Calculated properties

| Crystal | Symmetry | Case | Theory | Remark | Result | lab value |
|---|---|---|---|---|---|---|
| C2 Si1 W1 | P-4m2 | - | PBEsol | - | density of states within about 0.2 eV of the Fermi level 0.674 states/eV per atom; mean Fermi velocity 4.025 10⁵ m/s; Drude plasma energy (mean over directions) 5.737 eV; Drude plasma energy (in the basal plane) 5.948 eV; Drude plasma energy (along c) 5.292 eV; resistivity times mean free path, ρλ (mean over directions) 7.450 10⁻¹⁶ Ω m² | - |
| Cd2 Si2 Sr1 | I4/mmm | - | PBEsol | - | density of states within about 0.2 eV of the Fermi level 0.308 states/eV per atom; shear modulus (Hill average) 28.25 GPa; Young's modulus (Hill average) 73.48 GPa; elastic constant C11 100.6 GPa; elastic constant C12 32.43 GPa; elastic constant C13 48.56 GPa | - |
| B2 La1 Mo2 | I4/mmm | - | PBE | - | density of states within about 0.2 eV of the Fermi level 0.276 states/eV per atom | - |
| Au1 Cu1 Pd2 | P3m1 | keeping the Pd2CuIn lattice | r2SCAN | doubtful | density of states within about 0.2 eV of the Fermi level 0.691 states/eV per atom | - |
| hcp cadmium metal | - | at p = 4 GPa | PBEsol+D3(BJ) | doubtful: the cell's symmetry or starting geometry may have kept it from a lower structure | density of states within about 0.2 eV of the Fermi level 0.250 states/eV per atom; mean Fermi velocity 11.81 10⁵ m/s | - |
| hcp magnesium metal | P63/mmc | at p = 8 GPa | r2SCAN | - | density of states within about 0.2 eV of the Fermi level 0.327 states/eV per atom; mean Fermi velocity 9.821 10⁵ m/s; Drude plasma energy (mean over directions) 7.215 eV; Drude plasma energy (in the basal plane) 7.040 eV; Drude plasma energy (along c) 7.552 eV; resistivity times mean free path, ρλ (mean over directions) 10.61 10⁻¹⁶ Ω m² | - |
| β-LiAl | Fd-3m | -2% uniaxial strain along [110] | r2SCAN | - | density of states within about 0.2 eV of the Fermi level 0.135 states/eV per atom; energy relative to the unstrained cell 2.015 meV/atom; uniaxial stress, positive in tension -2.192 GPa | - |
| platinum | - | -2.4% uniaxial strain parallel to [110] | PBEsol | - | density of states within about 0.2 eV of the Fermi level 1.738 states/eV per atom; mean Fermi velocity 4.401 10⁵ m/s; Drude plasma energy (mean over directions) 8.961 eV; resistivity times mean free path, ρλ (mean over directions) 3.504 10⁻¹⁶ Ω m²; energy relative to the unstrained cell 6.253 meV/atom; uniaxial stress, positive in tension -6.434 GPa | unstrained Pt (fcc, Fm-3m): plasma energy = 5.15 eV (optical) |
| Co6 Nb1 W1 | P-6m2 | - | PW91 | - | density of states within about 0.2 eV of the Fermi level 0.963 states/eV per atom | - |
| β-zirconium | Im-3m | - | PBEsol | - | density of states within about 0.2 eV of the Fermi level 1.650 states/eV per atom; mean Fermi velocity 4.222 10⁵ m/s; Drude plasma energy (mean over directions) 6.647 eV; resistivity times mean free path, ρλ (mean over directions) 5.569 10⁻¹⁶ Ω m²; energy relative to the hcp structure 63.55 meV/atom | - |
| rock-salt hafnium mononitride | - | - | PBEsol | - | density of states within about 0.2 eV of the Fermi level 0.298 states/eV per atom; mean Fermi velocity 11.06 10⁵ m/s; shear modulus (Hill average) 172.6 GPa; Young's modulus (Hill average) 433.0 GPa; elastic constant C11 656.1 GPa; elastic constant C12 112.3 GPa | shear modulus = 174 GPa (rock salt), Young's modulus = 411 GPa (rock salt), C11 = 679 GPa (295 K, neutron scattering), C12 = 119 GPa (rock salt) |
| B1 Mo1 W1 | P3m1 | - | PW91 | - | density of states within about 0.2 eV of the Fermi level 0.404 states/eV per atom; mean Fermi velocity 5.744 10⁵ m/s | - |
| fluorite-type LaH2 | Fm-3m | - | PBE | - | density of states within about 0.2 eV of the Fermi level 0.327 states/eV per atom; mean Fermi velocity 4.964 10⁵ m/s | - |
| Pb2 Se2 Te1 Zn1 | I4/mmm | keeping the Pb2SnSe2Te lattice | LDA | - | density of states within about 0.2 eV of the Fermi level 0.213 states/eV per atom | - |
| fluorite-type niobium dihydride | Fm-3m | - | PBE | - | density of states within about 0.2 eV of the Fermi level 0.333 states/eV per atom; mean Fermi velocity 5.305 10⁵ m/s | - |
| rock-salt cadmium(II) telluride | - | - | PBE | - | density of states within about 0.2 eV of the Fermi level 0.420 states/eV per atom; mean Fermi velocity 5.742 10⁵ m/s | - |
| PdMg | Pm-3m | on the lattice of PdIn | PBE | - | density of states within about 0.2 eV of the Fermi level 0.432 states/eV per atom; mean Fermi velocity 6.481 10⁵ m/s; Drude plasma energy (mean over directions) 7.391 eV; resistivity times mean free path, ρλ (mean over directions) 8.534 10⁻¹⁶ Ω m² | - |
| rock-salt carborundum | Fm-3m | - | revPBE | - | density of states within about 0.2 eV of the Fermi level 0.133 states/eV per atom | - |
| Mo2 P1 Si1 | P-6m2 | - | r2SCAN | - | density of states within about 0.2 eV of the Fermi level 0.444 states/eV per atom; mean Fermi velocity 4.499 10⁵ m/s; shear modulus (Hill average) 129.1 GPa; Young's modulus (Hill average) 323.4 GPa; elastic constant C11 320.0 GPa; elastic constant C12 117.4 GPa | - |
| AuIn2 | Fm-3m | at 4 GPa | PBEsol | - | density of states within about 0.2 eV of the Fermi level 0.323 states/eV per atom; mean Fermi velocity 11.84 10⁵ m/s; Drude plasma energy (mean over directions) 7.636 eV; resistivity times mean free path, ρλ (mean over directions) 10.74 10⁻¹⁶ Ω m² | - |
| beryllium | P63/mmc | at p = 4.5 GPa | LDA | - | density of states within about 0.2 eV of the Fermi level 0.049 states/eV per atom | - |
| Heusler NbNi2Ga | - | - | r2SCAN | - | density of states within about 0.2 eV of the Fermi level 0.556 states/eV per atom; mean Fermi velocity 3.599 10⁵ m/s | - |
| tungsten monophosphide | P-6m2 | - | PBEsol | - | density of states within about 0.2 eV of the Fermi level 0.379 states/eV per atom; mean Fermi velocity 6.871 10⁵ m/s; shear modulus (Hill average) 150.4 GPa; Young's modulus (Hill average) 378.2 GPa; elastic constant C11 391.4 GPa; elastic constant C12 147.4 GPa | - |
| ruthenium diboride | Fddd | - | r2SCAN | doubtful | density of states within about 0.2 eV of the Fermi level 0.038 states/eV per atom | - |